Simulation summary

According to Boltzmann equation in the hybrid HSE06, Zn₂InPSe₂ [P3m1, #156] (temperature: 300) has an average lattice thermal conductivity at room temperature from the Boltzmann transport equation (HSE06) of 13.47 W/mK, a lattice contribution to the thermal conductivity at room temperature, minimized over direction (Boltzmann equation, HSE06 hybrid functional) of 12.59 W/mK, a HSE06 Boltzmann-transport lattice thermal conductivity anisotropy (highest/lowest direction) at room temperature of 1.10, an average phonon linewidth as a percentage of frequency at room temperature from a BTE calculation at the HSE06 level of 0.83 % and a relative coherence contribution to the lattice thermal conductivity at room temperature (BTE, HSE06) of 0.67 %.
At the Boltzmann equation in the hybrid HSE06 level, AgGaGe2AsP3 [P1] (temperature: 300, grain: 50) shows an average lattice thermal conductivity at room temperature from the Boltzmann transport equation (HSE06) of 14.94 W/mK, a lattice contribution to the thermal conductivity at room temperature, minimized over direction (Boltzmann equation, HSE06 hybrid functional) of 13.25 W/mK, a HSE06 Boltzmann-transport lattice thermal conductivity anisotropy (highest/lowest direction) at room temperature of 1.24, an average phonon linewidth as a percentage of frequency at room temperature from a BTE calculation at the HSE06 level of 0.71 %, a relative coherence contribution to the lattice thermal conductivity at room temperature (BTE, HSE06) of 0.37 % and an isotropically averaged κ_ph for 50 nm grains at room temperature at the HSE06 level of 4.1 W/mK.
At the Boltzmann equation in the hybrid HSE06 level, zircon-type yttrium orthovanadate (temperature: 300) shows an average lattice thermal conductivity at room temperature from the Boltzmann transport equation (HSE06) of 8.94 W/mK, a lattice contribution to the thermal conductivity at room temperature, minimized over direction (Boltzmann equation, HSE06 hybrid functional) of 7.72 W/mK, a HSE06 Boltzmann-transport lattice thermal conductivity anisotropy (highest/lowest direction) at room temperature of 1.48, an average phonon linewidth as a percentage of frequency at room temperature from a BTE calculation at the HSE06 level of 1.85 % and a relative coherence contribution to the lattice thermal conductivity at room temperature (BTE, HSE06) of 5.33 %. When it is measured, the thermal conductivity is 12.1 W/(m K) (along c, 295 K, quasi-one-dimensional flash method).
At the Boltzmann equation in the hybrid HSE06 level, alpha-CuMoO4 [P-1] (temperature: 300) (remark: without scattering by spins) shows an average lattice thermal conductivity at room temperature from the Boltzmann transport equation (HSE06) of 1.13 W/mK, a lattice contribution to the thermal conductivity at room temperature, minimized over direction (Boltzmann equation, HSE06 hybrid functional) of 0.68 W/mK and a HSE06 Boltzmann-transport lattice thermal conductivity anisotropy (highest/lowest direction) at room temperature of 2.41.